Calculated properties

At the SevenNet-0 (machine-learned potential) level, monoclinic BaBiO3 [C2/m] (+1.5% biaxial strain in the (001) plane) shows a volume of 17.5 Å³/atom. Measurements on unstrained BaBiO3 (C2/m) find a volume of 16.51 Å³/atom (diffraction).
According to mBJ, Li₂BiSbO₄ [Pmma] has a calculated band gap of 0.85 eV.
According to PET-OMat-S (machine-learned potential), TiPdPt₂Si₃Ge [Pm] (-2.25% uniaxial strain along [001]) has a volume of 15.8 Å³/atom.
According to DFT-PBE, h-TiAl₂ (-3.6% biaxial strain in the (001) plane) has a volume of 15.2 Å³/atom. In experiments on unstrained TiAl2 (Cmmm), the volume is 16.09 Å³/atom (diffraction).